Simulation summary

Compound; Space group; Case; Functional; Remark; Result; measured
cadmium iodide; R3̄m; 2D sheet, 1 monolayer; PBE+D3; -; electron affinity 3.8 eV; -
magnesium peroxide; R3̄m; -; DFT-PBEsol; -; "lattice parameter a 3.170 Å; length of lattice vector c 10.39 Å"; -
Li₃NaC₄; Pmm2; -; DFT-PBE; -; ΔHf 0.0 eV per atom; -
PbBaSSe(112̄0) slab; R3m; 9.0 Å thin film; DFT-PBEsol; -; VBM depth below vacuum 4.2 eV; -
ZnIn2Te3Se; Cm; -; DFT-r2SCAN; doubtful; me* 0.13 m₀; -
aluminum(110) slab; -; 7.1 Å thin film; DFT-r2SCAN; -; workfunction 4.0 eV; work function = 4.28 eV (fcc, (110) face)
Zn₃MgO₄(100) slab; Imm2; 6.9 Å thin film; rigid-ion Morse (force field); -; surface formation energy 1.1 J/m²; -
Hf2ZrW3N6; P3; -; DFT-PBE; -; "mean density of states in a window of roughly ±0.4 eV centred on EF 0.162 states/eV per atom; mixing energy relative to HfWN₂ and ZrWN₂ in the P6̄ structure 1.592 meV per atom"; -